DFT results

formula  space group  functional  remark  result  experiment
Sc2GeSe4  C2/m  PBEsol  doubtful  me* 0.34 m_e  -
TiCu2  P6/mmm  SCAN  -  D(E) averaged from about 0.4 eV below to about 0.4 eV above EF 0.654 states/eV per atom  -
In3Sc2Au2Zn  P-4m2  sX-LDA  -  D(E) averaged from about 0.2 eV below to about 0.2 eV above EF 0.370 states/eV per atom  -
TiHf2B6  P6/mmm  mBEEF  -  mean atomic volume 9.3 Å^3/atom  -
CoPtF6  R-3  HSE06  -  mean atomic volume 13.0 Å^3/atom  volume = 12.46 Å³/atom (diffraction)
CsK2LaI6  R3  LDA  -  Voigt–Reuss–Hill shear modulus 2.57 GPa; isotropic Young's modulus in the Voigt–Reuss–Hill (VRH) scheme 7.12 GPa; elastic stiffness c11 13.71 GPa; elastic stiffness c12 9.87 GPa; elastic stiffness c13 8.37 GPa; elastic stiffness c33 13.57 GPa  -
LuScCCl2  P2/m  optB88-vdW  -  me* 0.54 m_e  -
B3N2Sb  P3m1  MACE-MPA-0 (machine-learned potential)  -  E_form 0.13 eV per atom  -